Computed values

SevenNet-0 (machine-learned potential) run on Zr4C2SbS (space group P-6m2) finished: bulk elastic modulus = 129 GPa
PBEsol+SOC run on InCuPtMg (space group F-43m) finished: bulk elastic modulus = 124 GPa
DFT (PBEsol) run on Mn2OSe (space group I-42d) (remark: not the ground state) finished: bulk elastic modulus = 53 GPa
rVV10 run on Zr2SnS3Se3 (space group P3m1) finished: bulk elastic modulus = 36 GPa
N12 run on SrBaNa2Sb2 (space group P-4m2) finished: bulk elastic modulus = 23 GPa
PET-MAD-S 1.6 (machine-learned potential) run on PtMo2Ta (space group Ama2) finished: bulk elastic modulus = 207 GPa
MACE-MPA-0 (machine-learned potential) run on CdNa2I4 (space group Cmmm) finished: bulk elastic modulus = 10 GPa
DFT (PBEsol) run on BiMn2S (space group R-3m) finished: bulk elastic modulus = 67 GPa
DFT (PBEsol) run on Hf2ZrSe4S2 (space group Cm) finished: bulk elastic modulus = 45 GPa
PET-OMat-S (machine-learned potential) run on Al2Ga2PSb3 (space group Amm2) finished: bulk elastic modulus = 51 GPa
DFT (PBEsol) run on In2BP3 (space group I-4m2) finished: bulk elastic modulus = 86 GPa
DFT (PBEsol) run on Sr2ZrTiN4 (space group P4mm) finished: bulk elastic modulus = 122 GPa
DFT (PBEsol) run on CaRb2Br2I2 (space group I4/mmm) finished: bulk elastic modulus = 15 GPa
r2SCAN meta-GGA run on AgAuSb4 (space group P2/m) finished: bulk elastic modulus = 68 GPa
DFT (PBEsol) run on La4Ba2SO7 (space group R3m) finished: bulk elastic modulus = 81 GPa
PET-OMat-S (machine-learned potential) run on Ni2LaMgSi2 (space group P-3m1) finished: bulk elastic modulus = 100 GPa
DFT (PBEsol) run on NbHfCS (space group P-6m2) finished: bulk elastic modulus = 204 GPa
DFT (PBEsol) run on AlTlCu2Se3S (space group P1) finished: bulk elastic modulus = 66 GPa
DFT-LDA run on SrPb3O4 (space group Pm-3m) finished: bulk elastic modulus = 113 GPa
PET-MAD-S 1.6 (machine-learned potential) run on AlB4N5 (space group I-4m2) finished: bulk elastic modulus = 317 GPa
DFT (PBEsol) run on W3Nb5 (space group P4/mmm) finished: bulk elastic modulus = 228 GPa
PET-OMAD-S (machine-learned potential) run on ZrO2 (space group P42/nmc), at 20 GPa finished: bulk elastic modulus = 288 GPa [measured: ZrO2 (P21/c) at ambient pressure: bulk modulus = 187 GPa (single crystal, average of single-crystal elastic constants from Brillouin scattering)]
PET-OMAD-S (machine-learned potential) run on Sn2Cd2AsP2Sb (space group C2) finished: bulk elastic modulus = 54 GPa
SevenNet-0 (machine-learned potential) run on RhK2O2F (space group P-3m1) finished: bulk elastic modulus = 72 GPa
PET-OMat-S (machine-learned potential) run on AuLaNaAs (space group F-43m) finished: bulk elastic modulus = 53 GPa
DFT (PBEsol) run on nickel monoaluminide (space group Pmmn) finished: bulk elastic modulus = 154 GPa [measured: NiAl (Pm-3m): bulk modulus = 166 GPa]
DFT (PBEsol) run on Al2InP2As (space group Cm) finished: bulk elastic modulus = 75 GPa
DFT (PBEsol) run on Al2GaIn2Sb5 (space group Imm2) finished: bulk elastic modulus = 49 GPa
MACE-MPA-0 (machine-learned potential) run on ZnCu4Hf (space group F-43m) finished: bulk elastic modulus = 134 GPa
DFT-LDA run on AgHg2GaS4 (space group I-42m) finished: bulk elastic modulus = 71 GPa
DFT (PBEsol) run on Bi2La2O4SeS (space group Pm) finished: bulk elastic modulus = 80 GPa
DFT (PBEsol) run on D022 MoNi3 (space group I4/mmm) finished: bulk elastic modulus = 260 GPa